| compound | symmetry | case | expt. | theory | remark | result |
|---|---|---|---|---|---|---|
| Ga2Al2PSb2As | Pmm2, No. 25 | - | - | HSEsol | - | volume 24.6 Å³/atom |
| Ba3SrNb2O9 | P-3m1, No. 164 | magnesium at the niobium position, 1 in 4 | - | DFT-HSE06 | - | calculated largest spacing between adjacent energy levels near the Fermi level 1.799 eV; calculated energy of the lowest unoccupied state relative to the highest occupied state 1.563 eV; net spin magnetisation per cell 3 μ_B; largest local magnetic moment (spin contribution) 0.850 μ_B |
| ZnGa4As4S (11-20) | R3m, No. 160 | 7.9 Å film | - | r2SCAN+D3(BJ)-ATM | - | VBM depth below vacuum 5.33 eV |
| La2Pt2SbP (11-20) | P3m1, No. 156 | 8.8 Å film | - | optB88-vdW | - | electron affinity χ 3.90 eV |
| Ti4NbC3N2 | R-3m, No. 166 | neutral niobium vacancy, 40-atom cell | - | DFT-HSE06 | - | DOS near E_F (about ±0.4 eV) 0.185 states/eV per atom |
| V8Co | I4/mmm, No. 139 | - | - | DFT-HSE06 | - | DOS near E_F (about ±0.2 eV) 0.730 states/eV per atom |
| Ga5Al3P5As3 | Pm, No. 6 | sulfur at the phosphorus position (site 5 of 5), 1 in 10 | - | DFT-HSE06 | - | substitution energy 0.55 eV |
| Al2PN | Cm, No. 8 | - | - | PET-MAD-S 1.6 (machine-learned potential) | - | formation enthalpy -0.98 eV atom⁻¹ |
| Hf2PtS3Se3 | - | neutral sulfur vacancy (site 2 of 3) in a sheet, 27-atom cell, from the pure elements | - | DFT-HSE06 | - | defect formation energy 1.95 eV |
| MgScZr2 (110) | P4mm, No. 99 | 11.1 Å film | - | DFT-HSE06 | - | calculated electronic band gap 0.00 eV |
| Bi3NbO7 | C222_1, No. 20 | - | - | DFT-r2SCAN | - | lattice parameter a 7.880 Å; b-axis lattice constant 10.92 Å; lattice parameter c 7.612 Å |
| NiBiTe (11-20) | P3m1, No. 156 | 4.0 Å film | - | DFT-PBEsol | - | workfunction 4.64 eV |
| MgZn3O4 (100) | C2/m, No. 12 | 11.0 Å film | Mg0.25Zn0.75O (alloy, wurtzite, P63mc): band gap = 3.8 eV (film, 300 K, optical absorption) | HSEsol | - | calculated electronic band gap 3.22 eV |
| Al2S3 | I41md | Sb substituting for S (3-fold site), 1 in 24 | undoped Al2S3 (P61): band gap = 4.1 eV | B3PW91 | doubtful | calculated largest spacing between adjacent energy levels near the Fermi level 1.583 eV |
| HfZr3NbN5 | R3m, No. 160 | neutral zirconium vacancy (site 3 of 3), 30-atom cell | - | DFT-HSE06 | - | DOS near E_F (about ±0.4 eV) 0.268 states/eV per atom |
| CsBi2F7 | - | (100) surface slab, about 7 Å thick (on the ordered crystal's own axes) | - | DFT-PBEsol | - | VBM depth below vacuum 6.58 eV |
| Fe13Co3 | P4/mmm, No. 123 | neutral iron antisite on the cobalt site (site 3 of 3), 32-atom cell | - | DFT-r2SCAN | - | DOS near E_F (about ±0.4 eV) 0.609 states/eV per atom; spin polarisation in the vicinity of the Fermi level -52.28 %; net spin magnetisation per cell 80.14 μ_B; largest local magnetic moment (spin contribution) 2.850 μ_B |
| MgPt2Si2 (100) | C2/m, No. 12 | 9.9 Å film | - | DFT-PBEsol | - | specific surface energy 1.46 J m⁻² |
| TiCoAl2 | R-3m | (11-20) surface, 4.1 Å film | - | r2SCAN+rVV10 | - | magnetic moment 0.67 μB per atom |
| Cs2SnF6 | Fm-3m | - | - | DFT-PBEsol | - | formation enthalpy -2.77 eV atom⁻¹ |
| InGaP2 | R-3m | (11-20) surface, 9.9 Å film | bulk InGaP2 (phase not stated): band gap = 1.8 eV | HISS+SOC | - | calculated electronic band gap 1.42 eV |
| monoclinic yttrium oxide | - | - | Y2O3 (cubic, Ia-3): band gap = 5.6 eV | DFT (LDA) | - | calculated largest spacing between adjacent energy levels near the Fermi level 3.949 eV; calculated energy of the lowest unoccupied state relative to the highest occupied state 3.949 eV |
| Ca2IrGaO6 | C2/m, No. 12 | silicon at the gallium position, 1 in 4 | - | DFT-r2SCAN | - | substitution energy -2.47 eV |
| PdTa2Te6 | C2/m | - | - | DFT-HSE06 | doubtful: it includes the strain energy of another functional's geometry | formation enthalpy -0.47 eV atom⁻¹ |
| Ti2Ta3Ge3 | P6_3/mcm, No. 193 | neutral titanium antisite on the tantalum site, 32-atom cell, from the pure elements | - | DFT-r2SCAN | doubtful: the cells may differ in a second way, such as a distortion that only some of them made, so their differences needn't come from the stated change | defect formation energy -0.92 eV |
| LaBi3 (100) | I4/mmm, No. 139 | 9.4 Å film | - | r2SCAN+SOC | doubtful: it includes the strain energy of another functional's geometry | specific surface energy 0.54 J m⁻² |
| CaPdCd | Pnma, No. 62 | neutral calcium antisite on the cadmium site, 24-atom cell, from the pure elements | - | OFR2 | doubtful: it includes the strain energy of another functional's geometry | defect formation energy 0.30 eV |
| CaCoGa4 | P2_1/m, No. 11 | aluminum at the cobalt position, 1 in 4 | - | DFT-PBEsol | - | substitution energy 0.72 eV |
| Sc2Au2Zn3 | - | (100) film, about 9 Å thick (on the ordered crystal's own axes), with Pt for the outermost Au | - | HISS | - | workfunction 3.48 eV |
| SrCa2Ga2 | I4/mmm, No. 139 | - | - | HSEsol | - | calculated electronic band gap 0.00 eV |
| PoSe3 | Im-3m | - | - | DFT-r2SCAN | doubtful | enthalpy of mixing ΔH_mix with respect to pure Pm-3m polonium and Pm-3m selenium 3.445 meV per atom |
| SrIr2As2 (100) | I4/mmm, No. 139 | 4.0 Å film | - | r2SCAN+SOC | doubtful: it includes the strain energy of another functional's geometry | specific surface energy 0.94 J m⁻² |